Task: estimate the PET-MAD-S 1.6 (machine-learned potential) result for Nb6AlSiC4 (space group #187).
Answer: V/N 13.3 Å³ per atom

Q: What does DFT (PBEsol) give for TiO2 (titanium(IV) oxide) (space group #137)?
A: The V/N is 9.7 Å³ per atom.
When TiO2 (P42/mnm) is measured, the volume is 10.41 Å³/atom (diffraction).

Task: estimate the PET-OMat-S (machine-learned potential) result for chalcopyrite lithium selenoindate.
Answer: V/N 27.1 Å³ per atom

Q: What does MACE-MPA-0 (machine-learned potential) give for CrNbS4 (space group #65)?
A: The V/N is 19.3 Å³ per atom.

Q: What does DFT (PBE) give for Ag (space group C2/m) (-1.2% biaxial strain in the (001) plane)?
A: The V/N is 17.6 Å³ per atom.
As measured, unstrained Ag (Fm-3m) has a volume of 16.87 Å³/atom (diffraction).

Q: What does DFT (PBE) give for ZrCoH3 (zirconium cobalt trihydride) (space group #63)?
A: The V/N is 7.9 Å³ per atom.

Q: What does SCAN give for ordered NaBr0.75Cl0.25 (space group #221) ((001)-plane biaxial strain: +1%)?
A: The V/N is 25.0 Å³ per atom.

Task: estimate the DFT (r2SCAN) result for LaYLu2O6 (space group Pm) (-1% uniaxial strain along [100]).
Answer: V/N 13.9 Å³ per atom

Task: estimate the PBE+D3(BJ) result for berndtite (stannic sulfide) (space group #164) (at a pressure of 1.5 GPa).
Answer: V/N 21.5 Å³ per atom

Q: What does PET-OMat-S (machine-learned potential) give for Ce3Al (space group P63/mmc)?
A: The V/N is 25.9 Å³ per atom.
Experimentally, it has a volume of 29.27 Å³/atom (diffraction).

Q: What does optB88-vdW give for TiMo2NbS8 (space group #156) (-1% uniaxial strain parallel to [1-100])?
A: The V/N is 18.8 Å³ per atom.

Q: What does MACE-MPA-0 (machine-learned potential) give for TiWCN (space group #160)?
A: The V/N is 10.0 Å³ per atom.